Calculated properties

compound & symmetry & case & functional & remark & result & experiment \\
\hline
NiPt & R-3m & - & revPBE & - & net spin moment 0.5 μ_B/atom & Ni0.5Pt0.5 (alloy, Fm-3m): saturation moment per atom 0.22 μB (average moment per atom) \\
SnGeN2 & Ima2 & (010) facet, 3.8 Å thick & optB88-vdW & - & calculated E_g 1.0 eV & - \\
rock-salt ScSb & Fm-3m & - & DFT (PBEsol) & - & DOS near E_F (about ±0.2 eV) 0.181 states/eV per atom; Fermi-surface average of v_F 6.613 10⁵ m/s & - \\
FeI2 & P-3m1 & - & DFT-LDA & not the ground state; doubtful: it includes the strain energy of another functional's geometry & heat of formation -0.4 eV atom⁻¹ & formation enthalpy -24.2 kcal/mol, or -0.35 eV/atom (298 K) \\